Computed values

According to DFT (PBEsol), ScGa₄BN₆ (space group P3m1) has a hole effective mass (harmonic mean over directions) of 0.709 m₀.
At the PBE+U level, NaMn₄SbO₇ (space group Cmc2₁) shows a largest on-site spin moment of 4.550 μ_B.
At the r2SCAN meta-GGA level, Sc₄AlN₅ (space group I4/mmm) shows a computed lowest direct bandgap of 0.464 eV.
At the r2SCAN meta-GGA level, YAlGa₂N₄ (space group I4̄) (+1.6% [001] uniaxial strain, lateral dimensions fixed) shows an electron effective mass m* of 0.26 m₀.
According to DFT (PBE), SrPbSi₂O₆ (space group P4/mmm) (remark: without LO-TO splitting) has a highest-frequency Γ mode without LO–TO splitting of 658 cm-1.
According to EAM (force field), L10 PtPd (+1.5% biaxial strain parallel to (001), zero out-of-plane strain) has a lowest zone-center optical phonon frequency (negative if imaginary) of 110.5 cm-1.
At the PET-MAD-S 1.6 (machine-learned potential) level, YSc₂InN₄ (space group P2/m) shows a lowest zone-center optical phonon frequency (negative if imaginary) of 123.9 cm-1.
At the DFT (PBEsol) level, PdNiSi₂ (space group P2₁/m) (biaxially strained by +1.5% in the (001) plane) shows a computed band gap of 0.00 eV.
According to DFT (PBEsol), WMoGeSi₃ (space group Cm) has an atomic volume of 13.7 A^3/atom.
At the MACE-MPA-0 (machine-learned potential) level, BaCaSe2 (space group R-3m) (at 6 GPa) shows an atomic volume of 28.3 A^3/atom.
As measured, unstrained Sr3Fe2O5 (Immm) has an ordered moment of 2.76 μB (for Fe, 1.4 K, neutron powder diffraction). At the r2SCAN meta-GGA level, Sr3Fe2O5 (space group Immm) (+1% biaxial strain in the (001) plane) shows a DOS near EF (about ±0.2 eV) of 0.237 states/eV per atom, a spin polarization near EF of -41.80 % and a largest on-site spin moment of 2.908 μ_B.
At the DFT (PBEsol) level, CoNiGeSi (space group P2₁) (-1.5% biaxial strain parallel to (100), zero out-of-plane strain) shows a DOS at EF of 0.442 states/eV per atom, a ΔE vs. the undeformed cell of 7.340 meV/atom and a half-trace of the in-plane stress tensor (compression negative) of -7.038 GPa.
At the SevenNet-0 (machine-learned potential) level, LaCu₂InO₄ (space group C2/m) (+2% biaxial strain parallel to (001), zero out-of-plane strain) shows a lowest zone-center optical phonon frequency (negative if imaginary) of 77.46 cm-1.
According to DFT (PBE), Cd5S2Se2Te (space group R3m) has a ΔEf of -0.57 eV/atom.
At the DFT (PBE) level, VNb₂TaO₈ (space group P2/m) (remark: doubtful) shows a lattice constant b of 2.997 Å.
According to r2SCAN meta-GGA, Pb₂ZrTiO₆ (space group R3m) (biaxially strained by -1% in the (0001) plane) has a hole effective mass (harmonic mean over directions) of 0.653 m₀, a ΔE vs. the undeformed cell of 2.568 meV/atom and a half-trace of the in-plane stress tensor (compression negative) of -3.077 GPa.
At the r2SCAN meta-GGA level, Al₂AsSb (space group P4̄m2) shows a hole effective mass (harmonic mean over directions) of 0.221 m₀, a modulus of rigidity (Hill average) of 37.86 GPa, an aggregate Young's modulus Y (VRH) of 95.00 GPa, an elastic constant C11 of 122.1 GPa and an elastic constant C12 of 24.47 GPa.
Experiment gives unstrained Sn4As3 (laitakarite type, R-3m) a band gap of 0 eV (a metal, no gap). At the DFT (PBEsol) level, Sn4As3 (space group R-3m) (+3.6% uniaxial strain along [1-100], other dimensions held) shows a computed band gap of 0.00 eV.
According to DFT (PBE), PbRuO4 (space group Cmmm) has a ΔEf of -0.87 eV/atom.
According to DFT (PBE), LaNi7In6 (space group Ibam) has a ΔEf of -0.23 eV/atom.
At the DFT (PBEsol) level, CrTiNbN₃ (space group P3̄m1) (ε_[0001] = +2.4%, uniaxial) shows a computed band gap of 0.00 eV.
At the r2SCAN meta-GGA level, KScTi2O6 (space group Amm2) shows a ΔEf of -3.17 eV/atom.
As measured, unstrained LaGaO3 (R-3c) has a = 5.543, c = 13.433 Å (diffraction). As measured, unstrained LaGaO3 (perovskite, Pnma) has a density of 7.208 g/cm³ (from unit-cell volume). According to DFT (PBEsol), rhombohedral perovskite LaGaO₃ (biaxially strained by -0.75% in the (0001) plane) has an a-axis length of 5.485 Å, a unit-cell edge length c of 13.35 Å, a theoretical density of 7.354 g/cm^3, an average nearest-neighbor distance of 2.051 Å, a shortest La nearest-neighbour distance of 2.391 Å and a maximum distance from La to its first-shell neighbors of 2.391 Å.
Experimentally, LiNbO3 (R3c) has an electronic permittivity of 4.5 (single crystal, at 1060 nm, square of refractive index at 1.06 um), a refractive index of 2.2 (at 1060 nm, 298 K) and a size of the birefringence of 0.086 (single crystal, at 633 nm). At the DFT (PBEsol) level, ferroelectric LiNbO₃ (space group R3c) shows a lowest zone-center optical phonon frequency (negative if imaginary) of 147.9 cm-1, an average ε∞ of 5.447, a zero-frequency electronic refractive index (directional average) of 2.334 and a double refraction (ne − no) of -0.040.
According to PET-OMat-S (machine-learned potential), Sn₂CdZnO₄ (space group Cm) has an atomic volume of 18.6 A^3/atom.
At the rigid-ion Morse (force field) level, cubic BaTiO3 (space group Pm-3m) (+4.5% uniaxial strain along [001]) shows a ΔE vs. the undeformed cell of 9.378 meV/atom and a uniaxial stress (tension positive) of 5.031 GPa.
According to DFT (PBE), NaGdO2 (space group I41/amd) (+3% biaxial strain in the (001) plane, other dimensions held) has a lowest zone-center optical phonon frequency (negative if imaginary) of 76.33 cm-1.
According to HSEsol, RbFe2Se3 (space group Cmcm) (on the lattice of CsFe2Se3) has a net magnetization of 1.50 μB/atom.
According to PET-OMAD-S+D3(BJ) (machine-learned potential), β-Si₃N₄ (space group P6₃/m) (+2.25% [0001] uniaxial strain, lateral dimensions fixed) has a lowest zone-center optical phonon frequency (negative if imaginary) of 170.8 cm-1.
According to DFT (PBE), MgZnO2 (space group R3m) (+1.5% biaxial strain in the (0001) plane) has a lattice strain Δd/d0 of the (0001) planes of -1.008 %.
At the DFT (PBEsol) level, Sc₃In₂AlN₆ (space group C2/m) shows a computed lowest direct bandgap of 1.310 eV.
At the HSE06@PBE level, K₃InCl₆ (space group Fm3̄m) (P = 1.5 GPa) shows a computed lowest direct bandgap of 5.341 eV.